## GdLaO2 (R-3m, #166)
r2SCAN results
ΔHf: -3.1 eV atom⁻¹

## Ag7K24SbF48 (P-1, #2)
r2SCAN results
remark: the magnetic order is undecided
total magnetic moment per atom: 0.1 μB/atom

## tetragonal BiLaOS2
r2SCAN+rVV10 results
ρ: 6.26 g/cm³
energy relative to competing phases: -5 meV per atom
energy of cohesion: 5.12 eV atom⁻¹

## Al7In8Cu16BiSe16S16 (P1, #1)
r2SCAN, averaged at 300 K, over all directions results
mean hole effective mass mh*: 2.49 m₀

## Pr3DyO6 (R-3)
GW (G₀W₀@r2SCAN) results
remark: 4f levels left out
calculated energy band gap: 5.8 eV

## Al2Te3 (Cc, #9)
HSE06 results
calculated energy band gap: 2.2 eV
experiment: Al2Te3 (phase not stated): band gap = 2.5 eV

## SnHf2O6 (C2/m, #12)
r2SCAN+U results
average volume per atom: 11 Å³/atom

## β-V2Cu2O7 (C2/c, #15)
r2SCAN+U+rVV10 results
average volume per atom: 13 Å³/atom
experiment: volume = 13.30 Å³/atom (diffraction)

## Ti5ZrC3 (C2/m, #12)
PBEsol results
ΔHf: -0.6 eV atom⁻¹

## ZrHf2Si2(1 0 0) surface (P4/mbm, #127)
r2SCAN results
surface formation energy: 2.3 J/m2

## ordered RaHf0.125Zr0.875O3 (I4/mmm, #139)
r2SCAN results
modulus of rigidity (G): 101 GPa
tensile modulus: 250 GPa

## Tb2MgGe2 (P4/mbm), (221) surface
r2SCAN results
surface formation energy: 1.3 J/m2